[PBEsol+SOC] Co2NiGe3 (P4/mmm): density of states N(E) averaged over approximately E_F ± 0.2 eV = 0.699 states/eV per atom, maximum local spin moment = 0.620 μ_B, highest atom-resolved orbital moment m_L in absolute value = 0.031 μ_B
[DFT-LDA] Ag3Pd5 (Imm2): volume = 14.8 Å^3/atom
[DFT (PBEsol)] Cr7Ga3 (C2/m) (remark: doubtful): enthalpy of formation = 0.09 eV/atom
[r2SCAN meta-GGA] SnSb3 (R-3m): density of states N(E) averaged over approximately E_F ± 0.2 eV = 0.285 states/eV per atom
[DFT (PBEsol)] Cu2CdGeS2Te2 (Fmm2), uniaxially strained by +1.5% along [001]: E_strained − E_unstrained = 0.646 meV/atom, uniaxial stress σ (positive in tension) = 0.624 GPa
[HSE06+D3] C6H2B2Cl2Te4 (P-1), at a pressure of 2 GPa: D_calc = 3.748 g cm⁻³, average nearest-neighbour interatomic distance = 1.573 Å, Te-site bond length averaged over the 2 nearest neighbours = 2.103 Å
[MS1] AsGaO2S (P4mm): hole effective mass m_h* harmonically averaged over directions = 0.586 m_e
[TM] ordered Ba0.5Sr0.5MgZnN2 (Amm2): density of states N(E) averaged over approximately E_F ± 0.2 eV = 0.127 states/eV per atom
[r²SCAN+SOC] Ni3Cu3Ga2 (Pmmm), under biaxial strain of +3% in the (010) plane: density of states N(E) averaged over approximately E_F ± 0.2 eV = 0.303 states/eV per atom
[r2SCAN meta-GGA] W3Cu2Al4 (C2/m), using the Ti3Cu2Al4 cell parameters: density of states N(E) averaged over approximately E_F ± 0.2 eV = 0.713 states/eV per atom
[r²SCAN+rVV10] SrIrIn (Pnma): calculated band gap E_g = 0.00 eV
[DFT (PBEsol)] Ge5Si4C (Imm2): enthalpy of formation = 0.23 eV/atom
[r2SCAN meta-GGA] ordered Mg0.5Cd0.5Se (Amm2), (100)-plane biaxial strain: +1%, cell clamped out of plane: median energy of optical transitions = 6.005 eV, E_strained − E_unstrained = 0.646 meV/atom, average in-plane normal stress (+ tensile, − compressive) = 0.498 GPa
[DFT (PBEsol)] AuCu2GeTe4 (P1): volume = 27.0 Å^3/atom
[revTPSS] MgHg2Be2S5 (I-4m2) (remark: doubtful: it includes the strain energy of another functional's geometry): enthalpy of formation = -0.68 eV/atom
[MACE-MPA-0 (machine-learned potential)] WRu4 (I4/m), using the WAl4 cell parameters: isotropic shear modulus μ (Hill approximation) = 118.6 GPa, modulus of elasticity (Hill average) = 312.9 GPa, elastic stiffness c11 = 413.4 GPa, elastic stiffness c12 = 133.3 GPa, elastic stiffness c13 = 306.3 GPa, elastic stiffness c33 = 484.7 GPa
[r²SCAN+D3(BJ)] H5AsCl2 (Imm2): volume = 19.0 Å^3/atom
[r²SCAN+rVV10] WTi2S2Se2Te2 (P3m1): enthalpy of formation = -0.85 eV/atom
[r2SCAN meta-GGA] FePt3Ni12 (P4/mmm), on the lattice of FeCo3Ni12: net magnetic moment μ = 0.78 Bohr magnetons per atom
[r²SCAN+D4] ordered Ga0.2In0.6Al0.2N (R3m), uniaxially strained by -1.5% along [11-20]: volume = 13.5 Å^3/atom
[DFT (PBEsol)] YPd2Zn (P63/mmc): density of states N(E) averaged over approximately E_F ± 0.2 eV = 0.458 states/eV per atom, energy difference ΔE with respect to the Pmma phase = -119.7 meV/atom
[DFT (PBEsol)] PbHfSiO5 (C2/c): hole effective mass m_h* harmonically averaged over directions = 1.185 m_e
[SOGGA] Ti2CdBr4 (C2/m): enthalpy of formation = -1.01 eV/atom
[HLE17] SnS2 (stannic sulfide) (R-3m), uniaxially strained by -2.4% along [1-100]: calculated E_g^dir = 1.829 eV; vs experiment: unstrained SnS2 (P-3m1): smallest direct gap 2.88 eV (optical measurement)
[DFT (PBEsol)] Nb5C4N (R-3m): density of states N(E) averaged over approximately E_F ± 0.2 eV = 0.379 states/eV per atom, isotropic shear modulus μ (Hill approximation) = 204.8 GPa, modulus of elasticity (Hill average) = 506.4 GPa, elastic stiffness c11 = 592.7 GPa, elastic stiffness c12 = 160.8 GPa, elastic stiffness c13 = 209.1 GPa
[DSH] orthorhombic tridymite (silicon(IV) oxide) (C2221), (010)-plane biaxial strain: +2.4%, cell clamped out of plane: calculated E_g^dir = 10.62 eV; vs experiment: unstrained SiO2 (P42/mnm): optical gap 8.75 eV (single crystal, 290 K, optical absorption threshold)
[DFT (PBEsol)] Ru4AgGa5 (P4/mmm): density of states N(E) averaged over approximately E_F ± 0.2 eV = 0.607 states/eV per atom, isotropic shear modulus μ (Hill approximation) = 63.48 GPa, modulus of elasticity (Hill average) = 170.9 GPa, elastic stiffness c11 = 267.6 GPa, elastic stiffness c12 = 146.1 GPa, elastic stiffness c13 = 156.5 GPa
[r2SCAN meta-GGA] WNb5Al2 (P-4m2): D_calc = 8.554 g cm⁻³, average nearest-neighbour interatomic distance = 2.603 Å, length of lattice vector a = 5.109 Å, c lattice constant = 5.224 Å, Nb-site bond length averaged over the 14 nearest neighbours = 2.996 Å
[PET-MAD-S 1.6 (machine-learned potential)] In2Al5As6Sb (R3m), +1.5% strain along [1-100], no Poisson relaxation: E_strained − E_unstrained = 1.876 meV/atom, uniaxial stress σ (positive in tension) = 1.589 GPa
[PET-MAD-S 1.6 (machine-learned potential)] ordered Sn0.5Ge1.5C5 (R3m): elastic stiffness c11 = 447.3 GPa, elastic stiffness c12 = 112.2 GPa, elastic stiffness c13 = 21.17 GPa, elastic stiffness c33 = 252.4 GPa, elastic stiffness c44 = -23.21 GPa
[HSE06 hybrid DFT] CsInAs (C2/m): calculated E_g^dir = 1.447 eV
[BLYP] LaCoIr (Imma): lowest optical phonon frequency at Γ (imaginary shown as negative) = 65.64 cm^-1